First-principles data

[DFT (PBE)] lithium fluoride in P4₂/mnm, compare: structure: equilibrium volume V_0 (GGA-PBE) = 10.83 A^3/atom, energy of formation calculated with the PBE functional = -2.945 eV atom⁻¹ [measured: LiF (Fm-3m): volume 8.17 Å³/atom (diffraction), formation enthalpy -616 kJ/mol (298 K)]
[DFT (PBE)] BeB₂C₂ in Pmmn, compare: mixture: equilibrium volume V_0 (GGA-PBE) = 7.83 A^3/atom, energy of formation calculated with the PBE functional = -0.097 eV atom⁻¹
[DFT (PBE)] LiCu₃O₄ in Pm3̄n, compare: mixture: equilibrium volume V_0 (GGA-PBE) = 9.88 A^3/atom, energy of formation calculated with the PBE functional = -0.816 eV atom⁻¹, largest local magnetic moment in PBE = 0.00 μB
[DFT (PBE)] PaB₁₂ in Fm3̄m, compare: mixture: equilibrium volume V_0 (GGA-PBE) = 8.11 A^3/atom, energy of formation calculated with the PBE functional = -0.303 eV atom⁻¹
[DFT (PBE)] Ti₂Ta₃Si₃ in P6₃/mcm, compare: mixture: equilibrium volume V_0 (GGA-PBE) = 15.56 A^3/atom, energy of formation calculated with the PBE functional = -0.643 eV atom⁻¹, largest local magnetic moment in PBE = 0.00 μB
[DFT (PBE)] Pb2Th3O8 in I4/mmm, compare: mixture: equilibrium volume V_0 (GGA-PBE) = 17.29 A^3/atom, energy of formation calculated with the PBE functional = -3.002 eV atom⁻¹
[DFT (PBE)] cotunnite hafnium oxide in Pnma, compare: structure: equilibrium volume V_0 (GGA-PBE) = 10.17 A^3/atom, energy of formation calculated with the PBE functional = -3.323 eV atom⁻¹ [measured: HfO2 (P21/c): volume 11.53 Å³/atom (diffraction); HfO2 (phase not stated): formation enthalpy -1113.7 kJ/mol]
[DFT (PBE)] NaNi₂GeO₆ in C2/m, compare: mixture: equilibrium volume V_0 (GGA-PBE) = 12.31 A^3/atom, energy of formation calculated with the PBE functional = -1.205 eV atom⁻¹, largest local magnetic moment in PBE = 0.37 μB
[DFT (PBE)] zinc hydroxyfluoride in P3m1, compare: structure: equilibrium volume V_0 (GGA-PBE) = 10.43 A^3/atom, energy of formation calculated with the PBE functional = -1.596 eV atom⁻¹ [measured: Zn(OH)F (Pnma): volume 9.38 Å³/atom (diffraction)]
[DFT (PBE)] Gd(OH)₃·H₂O in P2₁, compare: mixture: equilibrium volume V_0 (GGA-PBE) = 9.01 A^3/atom, energy of formation calculated with the PBE functional = -1.632 eV atom⁻¹, largest local magnetic moment in PBE = 6.85 μB
[DFT (PBE)] ThOs₃B₂ in P6/mmm, compare: mixture: equilibrium volume V_0 (GGA-PBE) = 13.91 A^3/atom, energy of formation calculated with the PBE functional = -0.358 eV atom⁻¹
[DFT (PBE)] Pb₂HgF₆ in P6̄2c, compare: mixture: equilibrium volume V_0 (GGA-PBE) = 15.39 A^3/atom, energy of formation calculated with the PBE functional = -2.004 eV atom⁻¹
[DFT (PBE)] Hf2Pd3 in P4/mmm, compare: mixture: equilibrium volume V_0 (GGA-PBE) = 18.44 A^3/atom, energy of formation calculated with the PBE functional = -0.658 eV atom⁻¹
[DFT (PBE)] Sn3Ge2O10 in P21/c, compare: mixture: equilibrium volume V_0 (GGA-PBE) = 11.23 A^3/atom, energy of formation calculated with the PBE functional = -1.546 eV atom⁻¹
[DFT (PBE)] SrCd2Si2 in I4/mmm, compare: mixture: equilibrium volume V_0 (GGA-PBE) = 22.97 A^3/atom, energy of formation calculated with the PBE functional = -0.207 eV atom⁻¹
[DFT (PBE)] ThSnOS₂ in P4/nmm, compare: mixture: equilibrium volume V_0 (GGA-PBE) = 21.42 A^3/atom, energy of formation calculated with the PBE functional = -1.961 eV atom⁻¹